We ran DFT-r2SCAN on PdAu intermetallic (space group P-3m1) and found that its phonon-limited electrical resistivity ρc at room temperature is 9.120 μΩ-cm, its e-ph coupling constant is 0.237 and its mean free path le of conduction electrons at room temperature is 13.70 nm. Experiment gives PdAu (alloy, Fm-3m) a resistivity of 23.53 μΩ cm (293 K, recommended value from a critical evaluation of measurements).